Computed values

manganese iron chloride (MnFeCl4) (C2/m, No. 12) | LDA | volume: 19.6 A^3/atom
ScGaN2 (P4/mmm) | MACE-MPA-0 (machine-learned potential) | volume: 10.8 A^3/atom
CaGaGeH (P3m1, No. 156) | PBE | volume: 18.1 A^3/atom; vs experiment: volume = 17.90 Å³/atom (diffraction)
SnGeN2 (Ima2) | MACE-MPA-0 (machine-learned potential) | volume: 14.3 A^3/atom
dicopper tin trisulfide (Cu2SnS3) (Cc, No. 9) | PET-OMat-S (machine-learned potential) | volume: 20.4 A^3/atom; vs experiment: volume = 20.06 Å³/atom (293 K, diffraction)
Ga4TeS3Se2 (P1, No. 1) | PBEsol | volume: 24.0 A^3/atom
alpha-CV2 | PBEsol | volume: 10.6 A^3/atom; vs experiment: volume = 10.99 Å³/atom (diffraction)
SrPbZrTiO6 (Pm, No. 6) | PBE | volume: 13.9 A^3/atom